DFT results

Q: What does B3LYP give for Na2ZnHfO4 (space group C2/m, #12)?
A: The calculated maximum bandgap in the neighbourhood of the Fermi energy is 5.038 eV and the calculated energy gap between occupied and unoccupied states is 5.038 eV.

Task: estimate the r2SCAN+rVV10 result for a sheet of MnFeP2Te6 (space group R3) (1 layer) (remark: doubtful: it includes the strain energy of another functional's geometry).
Answer: energy of cleavage 0.22 J/m2

Q: What does r²SCAN give for FeB(110) (space group I4_1/amd, #141) (4.1 Å film) (remark: doubtful)?
A: The work function is 5.16 eV.
Experimentally, FeB (Pnma) has a work function of 3.6 eV.

Q: What does LDA give for the neutral germanium self-interstitial in Ge2SiN4 (space group Pm, #6) (28-atom cell)?
A: The calculated maximum bandgap in the neighbourhood of the Fermi energy is 1.592 eV and the calculated energy gap between occupied and unoccupied states is 1.592 eV.

Task: estimate the PET-OMat-S (machine-learned potential) result for the neutral silicon self-interstitial in CaF2-type NiSi2 (24-atom cell, Si-rich).
Answer: formation energy E_f 3.97 eV

Task: estimate the EAM (force field) result for L12 Pd3Pt (space group Pm-3m).
Answer: alloy formation energy referenced to the Fm-3m phases of palladium and platinum 21.33 meV atom⁻¹

Task: estimate the LDA result for a neutral Ni vacancy (site 2 of 3) in Fe3CoNi8 (space group Cmmm) (24-atom cell, from the pure elements) (remark: doubtful: it includes the strain energy of another functional's geometry).
Answer: formation energy E_f 2.27 eV

Q: What does r²SCAN give for Pb substituting for B (site 3 of 5) in GaB5P3As3 (space group P3m1) (1 in 15)?
A: The N(E) within ~0.4 eV of EF is 0.083 states/eV per atom.

Task: estimate the PBE+D3(BJ) result for a nanosheet of HfTeS2 (space group P2_1/m, #11) (1 layer).
Answer: work function 4.58 eV

Task: estimate the PET-MAD-S 1.6 (machine-learned potential) result for ordered Ta0.5Nb0.5P(010) (space group Imm2, #44) (5.0 Å film).
Answer: E_surf 2.82 J/m2

Q: What does PBEsol give for a neutral nitrogen monovacancy (next to 3 Al and 1 In) in ordered In0.5Al0.5N (space group P3m1, #156) (36-atom cell, from the pure elements)?
A: The formation energy E_f is 3.88 eV.

Task: estimate the HSE06@PBE result for the (11-20) surface of MgSiN2 (space group R3m) (4.6 Å film).
Answer: calculated minimum direct energy gap 2.674 eV
Experimentally, MgSiN2 (Pna21) has a smallest direct gap of 6.35 eV (film, optical transmittance).

Q: What does PET-OMat-S (machine-learned potential) give for CoNiAs2 (space group Pnnm, #58)?
A: The bulk elastic modulus is 143 GPa.

Q: What does PET-MAD-S 1.6 (machine-learned potential) give for Ta2NbWO6 (space group Cm, #8)?
A: The average volume per atom is 11.3 Å³ per atom.

Q: What does PBEsol give for a neutral copper monovacancy in PtCuAl4 (space group I422, #97) (24-atom cell)?
A: The N(E) within ~0.4 eV of EF is 0.402 states/eV per atom.

Task: estimate the r2SCAN+SOC result for a neutral nitrogen monovacancy (next to 3 Mo and 1 W) in ordered W0.5Mo0.5N (space group P3m1, #156) (36-atom cell).
Answer: N(E) within ~0.4 eV of EF 0.635 states/eV per atom

Q: What does PBE give for TaMo2(110) (space group Fmmm, #69) (3.9 Å film)?
A: The E_surf is 2.94 J/m2.

Q: What does B3LYP give for a neutral aluminum-on-gallium antisite (site 1 of 2) in ordered Al0.5Ga0.5P (space group P-4m2, #115) (24-atom cell)?
A: The calculated energy gap between occupied and unoccupied states is 2.888 eV.

Task: estimate the PBE result for FeNi3ZnAl3 (space group P4mm, #99).
Answer: heat of formation -0.49 eV/atom

Q: What does PBEsol give for Cr3Ga (space group Pm-3n)?
A: The a is 4.534 Å.
As measured, it has a = 4.64 Å (Cr3Si type).

Task: estimate the PBEsol result for a thin (001)-oriented layer of Au2Al (about 9 Å thick, with In for the outermost Au) (remark: doubtful).
Answer: N(E) within ~0.2 eV of EF 0.418 states/eV per atom

Q: What does PBEsol give for the (0001) surface of ilmenite-type ZnTiO3 (space group R-3) (9.2 Å film)?
A: The E_surf is 0.64 J/m2.

Q: What does rev-vdW-DF2 give for a sodium atom occupying a silver lattice site (3-fold site) in Ag5Pb2O6 (space group P-31m, #162) (1 in 10) (remark: doubtful: it includes the strain energy of another functional's geometry)?
A: The energy of substitution is -2.32 eV.

Task: estimate the PBEsol result for the (100) surface of BaSrHf2O6 (space group I-42m) (8.7 Å film).
Answer: electron affinity 2.32 eV